| formula | space group | functional | result | lab value |
|---|---|---|---|---|
| Ca3HgSn2As2Se2 | P-3m1, #164 | r2SCAN+rVV10 | calculated direct gap E_g^dir 0.74 eV | - |
| Cs2Cu2HgSeS2 | Pmma | r2SCAN+rVV10 | calculated direct gap E_g^dir 1.84 eV | - |
| BaMn2Sb2 | I4/mmm | hybrid DFT (HSE06) | calculated direct gap E_g^dir 1.08 eV | band gap = 0.41 eV (tetragonal ThCr2Si2-type, four-probe electrical resistivity) |
| kappa-Al2O3 | - | hybrid DFT (HSE06) | calculated direct gap E_g^dir 7.00 eV | Al2O3 (α, R-3c): band gap = 8.8 eV (direct) |
| Ge-III | - | DFT (r2SCAN) | calculated direct gap E_g^dir 0.72 eV | - |
| ordered Mg0.5Cd0.5Te | Pna2_1, #33 | hybrid DFT (HSE06) | calculated direct gap E_g^dir 2.49 eV | - |
| MoONH | P3m1, #156 | hybrid DFT (HSE06) | calculated direct gap E_g^dir 2.90 eV | - |
| Zn3W3O8 | P6_3mc, #186 | hybrid DFT (HSE06) | calculated direct gap E_g^dir 2.04 eV; calculated SOC-corrected band gap 1.93 eV | - |